SiC (R3m): calculated and measured properties

### Lattice constant c
| source | value | notes |
|---|---|---|
| lab | 37.801 Å | 15R |
| lab | 37.7 Å | 15-layer polytype |
| rev-vdW-DF2 | 38.41 Å | calculated |

### Lattice constant a
| source | value | notes |
|---|---|---|
| lab | 3.073 Å | 15R1 (cchch stacking), hexagonal axes |
| lab | 3.08 Å | 15R |
| lab | 3.079 Å | 15R |
| lab | 3.072 Å | 15R, 300 K |
| rev-vdW-DF2 | 2.862 Å | calculated |